Benchmark for C8H18Cu2I2N2 (P21/c)

Volume: calculated: r2SCAN+rVV10 10.57 Å³/atom | lab: 11.05 Å³/atom (100 K, diffraction)